## Mg2ZrSiO6 (#25)
DFT (PBEsol) results
E_f: -2.68 eV/atom

## LaPd2P2 (#139)
DFT (PBE) results
theoretical density: 7.724 g/cm³
mean NN distance: 2.552 Å
cell length a: 4.218 Å
lattice constant c: 9.999 Å
average distance from the Pd site to its 4 nearest neighbors: 2.511 Å
lab value: a = 4.188, c = 9.857 Å

## Al (#225)
DFT (PBE) results
elastic stiffness c44: 30.74 GPa
lab value: C44 28 GPa (single crystal, 300 K)

## Sb2S3 (R-3m)
vdW-DF-cx results
remark: doubtful: the gap is so narrow that the bands may be crossed or inverted
calculated lowest direct band-gap energy E_dir: 0.074 eV
lab value: Sb2S3 (Pnma): smallest direct gap 1.72 eV (single crystal, optical absorption)

## InGa2AlO6 (#146), R3 site ordering, fraction of unlike pairs = 50%
MACE-MPA-0 (machine-learned potential) results
E_f: -2.18 eV/atom

## LaYBr3Cl3 (P-6), +2.25% biaxial strain in the (0001) plane
DFT (PBEsol) results
calculated lowest direct band-gap energy E_dir: 3.278 eV

## TiNbRu4 (#216)
LDA (VWN) results
D(E) averaged from about 0.2 eV below to about 0.2 eV above EF: 1.136 states/eV per atom

## InGaO3 (R-3), +2.4% biaxial strain in the (0001) plane
DFT (PBE) results
calculated lowest direct band-gap energy E_dir: 1.354 eV
lab value: unstrained InGaO3 (β-Ga2O3 type, C2/m): band gap 3.3 eV (approximate)

## ZrTiO4 (#65)
HSE06 hybrid DFT results
calculated Eg: 3.53 eV
lab value: ZrTiO4 (alloy, Pbcn): band gap 3.65 eV (diffuse reflectance at room temperature)

## Y2CoO4 (#64)
PBE+U results
magnetization M: 0.00 μB per atom

## IrRh2 (#164), under biaxial strain of -1.6% in the (0001) plane
DFT (PBE) results
out-of-plane strain ε⊥ for the (0001) orientation: 0.879 %

## GeSiS4 (I-4), +1.2% uniaxial strain along [110]
HSE06 hybrid DFT results
calculated lowest direct band-gap energy E_dir: 3.701 eV

## BaMnF4 (Cmc21)
DFT (PBE) results
atomic volume: 16.5 A^3/atom
lab value: volume 16.13 Å³/atom (296 K, diffraction)

## Na2InPb (F-43m)
DFT (PBEsol) results
remark: without LO-TO splitting
highest-frequency Γ mode without LO–TO splitting: 153 cm-1

## KLaHfO4 (#129)
MACE-MPA-0 (machine-learned potential) results
remark: without LO-TO splitting
highest-frequency Γ mode without LO–TO splitting: 770 cm-1

## KFeCl4 (#14), in the ferromagnetic phase
DFT (PBEsol) results
atomic volume: 28.8 A^3/atom
lab value: KFeCl4 (P21): volume 29.37 Å³/atom (293 K, diffraction)

## Pb3GeSSe2Te, free-standing 2D crystal, uniaxially strained by +1.5% along a shortest lattice vector
LDA (VWN) results
conduction-band effective mass: 0.13 m_0

## Pt3Co2Ni (#65)
revPBE results
magnetization M: 0.93 μB per atom

## beta-H2CdO2, under biaxial strain of -1.6% in the (0001) plane
PET-OMAD-S+D3(BJ) (machine-learned potential) results
lowest Γ-point phonon frequency excluding acoustic modes (imaginary reported as negative): 247.8 cm-1

## zinc-blende BP
HSE06@PBE results
calculated Eg: 2.00 eV
lab value: band gap 2.1 eV (zincblende, 300 K)

## PbBi2S2Te2 (#160)
rev-vdW-DF2 results
theoretical density: 7.584 g/cm³
mean NN distance: 2.941 Å
cell length a: 4.288 Å
lattice constant c: 38.96 Å
mean radius of the first coordination shell around the bismuth site: 3.103 Å
lab value: PbBi2S2Te2 (aleksite, trigonal): density 7.8 g/cm³ (calculated from X-ray cell)

## monoclinic Ag2CO3
HSE06@PBE results
calculated lowest direct band-gap energy E_dir: 2.599 eV

## Cd2Au2O5 (P-3m1)
PBE+D3(BJ) results
atomic volume: 13.0 A^3/atom

## GeC (#8)
DFT (PBE) results
atomic volume: 12.8 A^3/atom

## SrCaZr2O6 (#44)
LAK results
calculated Eg: 4.53 eV

## HfCoNiSi2 (I-4m2), -1.6% biaxial strain in the (001) plane
WC results
D(E) averaged from about 0.2 eV below to about 0.2 eV above EF: 0.704 states/eV per atom

## orthorhombic La2TiO5, +2% equibiaxial strain in (010), other strain components zero
DFT (PBEsol) results
calculated Eg: 3.39 eV

## PdNi2 (Immm), +1.5% uniaxial strain along [001]
WC results
magnetization M: 0.59 μB per atom

## HfZr3O8 (#115), under biaxial strain of -4.5% in the (001) plane
DFT (PBE) results
atomic volume: 10.7 A^3/atom

## GeBi2Sb2Te7 (P-3m1), -1.5% uniaxial strain along [11-20]
rev-vdW-DF2 results
cell length a: 4.341 Å
lattice constant c: 23.91 Å
theoretical density: 6.988 g/cm³
mean NN distance: 3.050 Å
shortest Te nearest-neighbour distance: 2.999 Å
longest Te–neighbour distance in the first coordination sphere: 3.253 Å

## TiCd (P4/nmm)
DFT (PBEsol) results
D(E) averaged from about 0.2 eV below to about 0.2 eV above EF: 0.615 states/eV per atom
orientationally averaged unscreened plasma frequency: 4.317 eV
ωp (basal plane): 4.518 eV
c-axis Drude plasma frequency: 3.882 eV
⟨ρλ⟩ (orientational average): 14.41 10⁻¹⁶ Ω m²
ab-plane ρ × λ: 12.70 10⁻¹⁶ Ω m²

## double hexagonal close-packed Mg, initial space group P63/mmc
PET-OMat-S (machine-learned potential) results
atomic volume: 22.8 A^3/atom